We ran TPSS on cubic AgMo3 in Pm-3m, cubic (at the lattice parameters of AgAl3) and found that its computed E_g is 0.00 eV.
When rutile ruthenia (uniaxial strain ε = -0.5% along [110]) is calculated with PBE, the computed E_g is 0.00 eV. As measured, unstrained RuO2 (rutile, P42/mnm) has a band gap of 0 eV (metallic, no gap).
When HgF2 in Fm-3m (at 6 GPa) is calculated with PBE0@PBE, the computed E_g is 3.73 eV.
When zinc-blende ZnSe in F-43m, cubic (uniaxial strain ε = -0.8% along [001]) is calculated with HSE06, the computed E_g is 2.50 eV. Measurements on ZnSe (F-43m) find a band gap of 2.7 eV (p-type).
When tetragonal ordered In0.5Al0.5P in P-4m2, tetragonal is calculated with GLLB-SC, the computed E_g is 2.66 eV. In the lab, In0.5Al0.5P (alloy, F-43m) shows a smallest direct gap of 2.69 eV (film, 5 K).
When hexagonal lanthanum sesquioxide (uniaxial strain ε = -1.2% along [0001]) is calculated with PBE0@PBE, the computed E_g is 6.41 eV. Experimentally, unstrained La2O3 (P-3m1) has a band gap of 5.5 eV.
We ran MS2 on tetragonal InBN2 in P-4m2, tetragonal and found that its computed E_g is 0.95 eV.
We ran r²SCAN on trigonal HfNbN in P3m1, trigonal and found that its computed E_g is 0.00 eV.